Computed values

- TbAl2 (Fd-3m): r2SCAN density of states within about 0.4 eV of the Fermi energy 1.594 states/eV per atom, spin polarization ratio near the Fermi energy -74.21 %, largest local magnetic moment (spin contribution) 6.007 μ_B
- ZnO2 (Pa-3), Na dopant on a Zn site, substitution level 1/16: HSE06 calculated width of the largest electronic gap close to E_F 4.537 eV, calculated HOMO-LUMO gap 0.000 eV; vs observed: ZnO2 (Pa-3): band gap 4.5 eV (nanostructure, optical measurement)
- YPd3Al2 (P6_3/mmc), neutral Al vacancy defect, 36-atom supercell: r2SCAN density of states within about 0.4 eV of the Fermi energy 0.421 states/eV per atom
- RhTeCl (C2/m), freestanding sheet, 2-layer-thick film: LDA calculated VBM–CBM gap 0.78 eV; vs observed: bulk RhTeCl (C2/m): band gap 0.7 eV (295 K, transmission EELS excitation onset)
- La3Ga (P6_3/mmc), Si dopant on a Ga site, substitution level 1/6: r²SCAN+SOC substitution energy -0.16 eV
- TaPtCuZn(110) slab (F-43m), 4.3 Å thin film: r2SCAN average nearest-neighbour interatomic distance 2.600 Å, slab thickness d between the centres of the outermost atoms 2.758 Å, shortest nearest-neighbor distance 2.555 Å
- Nb4SiBi2, thin (100)-oriented layer, film thickness ~10 Å, plane indexed on the ordered lattice, Ti replacing the outermost Nb atoms: PBEsol average nearest-neighbour interatomic distance 2.628 Å, thickness excluding van der Waals radii 9.127 Å, first-neighbor distance from a substitutional site to the film's host atoms 2.498 Å
- Ni5Zn2As (I4/mmm), (100) surface, 5.4 Å film: PET-OMat-S (machine-learned potential) surface energy γ 1.58 J m⁻²
- Sc5RhAu4(110) slab (P4/mmm), 7.0 Å thin film: HSE12s work function 3.62 eV
- Ni5PtAl2 (I4/mmm): EAM (force field) bulk modulus B_0 127 GPa
- Sc4Ga2CN (P-3m1), neutral H at an interstitial site, 32-atom supercell: r²SCAN+SOC density of states within about 0.4 eV of the Fermi energy 0.368 states/eV per atom
- Ti2CrSi2 (P4/mbm): optB86b-vdW (remark: doubtful: it includes the strain energy of another functional's geometry) formation energy from the elements -0.61 eV atom⁻¹
- HfCoGe2(101) slab (P4/nmm), 10.4 Å thin film: r2SCAN average nearest-neighbour interatomic distance 2.480 Å, slab thickness d between the centres of the outermost atoms 9.899 Å, shortest nearest-neighbor distance 2.227 Å
- HfTe(11-20) slab (P-6m2), 9.2 Å thin film: r2SCAN work function 3.66 eV
- Ag3CuF8 (R-3m), Cd dopant on a Cu site, substitution level 1/4: HSE06 (remark: doubtful: it includes the strain energy of another functional's geometry) substitution energy -1.60 eV
- FeCo2Ni4(11-20) slab (R3m), 3.7 Å thin film: PBEsol magnetization M 1.36 μB/atom